| crystal | space group | system | measured | functional | remark | result |
|---|---|---|---|---|---|---|
| C14H12F12I2N2 | P-1 | at 2 GPa | C14H12F12I2N2 (P-1) at ambient pressure: volume 12.08 Å³/atom (90 K, diffraction) | HSE06+D3(BJ) | - | volume 10.5 Å³/atom |
| Al4Rh3 | R-3m | - | - | MS-PBEl | - | density of states within about 0.2 eV of the Fermi level 0.479 states/eV per atom |
| Ag5AuCu2 | P1 | - | - | EAM (force field) | - | volume 15.9 Å³/atom |
| CH8N4O4S | P-1 | at 2 GPa | - | rVV10 | doubtful | hole mass (harmonic mean over directions) 8.206 m_e |